{"compound": "Au3PO6", "space_group": "Cmmm", "method": "r2SCAN meta-GGA", "volume per atom [Å^3/atom]": 13.0}
{"compound": "Zr3TiSSe7", "space_group": "P3m1", "method": "r²SCAN+D3(BJ)", "volume per atom [Å^3/atom]": 24.3}
{"compound": "Cu2AgNi", "space_group": "P2/m", "method": "SOGGA", "volume per atom [Å^3/atom]": 12.3}
{"compound": "HgCu2SiSeTe3", "space_group": "Cm", "method": "DFT (PBEsol)", "volume per atom [Å^3/atom]": 26.0}
{"compound": "HgCN2", "space_group": "P21/c", "experiment": "volume = 15.25 Å³/atom (diffraction)", "method": "rev-vdW-DF2", "volume per atom [Å^3/atom]": 15.5}
{"compound": "Cu6GeO8", "space_group": "Fm-3m", "system": "external pressure of 6 GPa", "method": "MACE-MPA-0 (machine-learned potential)", "volume per atom [Å^3/atom]": 12.3}
{"compound": "CaAuMg3", "space_group": "I4mm", "method": "SOGGA", "volume per atom [Å^3/atom]": 24.2}
{"compound": "ordered Cs0.5Na0.5Br", "space_group": "P4/nmm", "system": "biaxial ε_∥ = -1.5%, (001) plane", "method": "PET-OMAD-S (machine-learned potential)", "volume per atom [Å^3/atom]": 36.6}